Q: What does PET-OMAD-S (machine-learned potential) give for Zn5Sr (P6/mmm, hexagonal) (remark: without LO-TO splitting)?
A: The highest optical phonon frequency at Γ is 206 1/cm.

Q: What does DFT-PBEsol give for PbSiO4 (P2/c, monoclinic) (remark: without LO-TO splitting)?
A: The highest optical phonon frequency at Γ is 793 1/cm.

Q: What does DFT-PBEsol give for NbWTa4 (P4/mmm, tetragonal)?
A: The elastic stiffness c33 is 314.9 GPa, the elastic stiffness c44 is 60.72 GPa, the direction-averaged Drude plasma frequency is 7.426 eV, the intraband plasma energy for polarisation parallel to the basal plane is 8.072 eV, the c-axis Drude plasma frequency is 5.927 eV and the orientationally averaged ρλ figure of merit is 5.461 10⁻¹⁶ Ω m².

Task: estimate the DFT-PBEsol result for delafossite cuprous aluminate (R-3m, rhombohedral) (-3% (11-20) biaxial strain, out-of-plane dimension fixed).
Answer: elastic strain energy 33.49 meV per atom and half-trace of the in-plane stress tensor (compression negative) -18.89 GPa

Task: estimate the HISS result for Cs2SeI4 (I4/mmm, tetragonal).
Answer: lowest ω_opt(Γ) (< 0 if imaginary) 18.36 1/cm

In the lab, AgInSe2 (I-42d) shows a volume of 27.00 Å³/atom (diffraction).
Q: What does PET-OMat-S (machine-learned potential) give for AgInSe2 (R3m)?
A: The V/N is 29 Å³ per atom.

Q: What does DFT-PBEsol give for Zn2SrF6 (P-31m, trigonal)?
A: The V/N is 14 Å³ per atom.

Q: What does optB88-vdW give for SnNiAuIn (P3m1, trigonal) (-0.75% (11-20) biaxial strain)?
A: The calculated band gap Eg is 0.0 eV.

Task: estimate the DFT-HSE06 result for Zn2V (P6/mmm, hexagonal) (in the unit cell of VCu2).
Answer: DOS within ~0.2 eV of EF 0.216 states/eV per atom, DOS spin polarization near EF -2.10 % and maximum local spin moment 2.190 μ_B

Q: What does DFT-r2SCAN give for MgSrBaAs2 (Cmc2_1, orthorhombic)?
A: The hole effective mass (harmonic mean over directions) is 0.493 m₀.

Task: estimate the rSCAN result for InAuHf (F-43m, cubic).
Answer: hole effective mass (harmonic mean over directions) 0.518 m₀

Task: estimate the DFT-r2SCAN result for InPd2Au (P4/mmm, tetragonal).
Answer: enthalpy of formation -0.5 eV atom⁻¹

Task: estimate the DFT-PBEsol result for AlMoGe (P3_212, trigonal).
Answer: lowest ω_opt(Γ) (< 0 if imaginary) 95.33 1/cm

Task: estimate the PET-OMat-S (machine-learned potential) result for Rb2TlInTe2 (Pm).
Answer: enthalpy of formation -0.6 eV atom⁻¹

Task: estimate the N12 result for arsenopyrite-type FeAsTe (remark: without LO-TO splitting).
Answer: highest optical phonon frequency at Γ 345 1/cm

Q: What does PET-MAD-S 1.6 (machine-learned potential) give for PtMo2Ta (Ama2, orthorhombic)?
A: The enthalpy of formation is -0.3 eV atom⁻¹.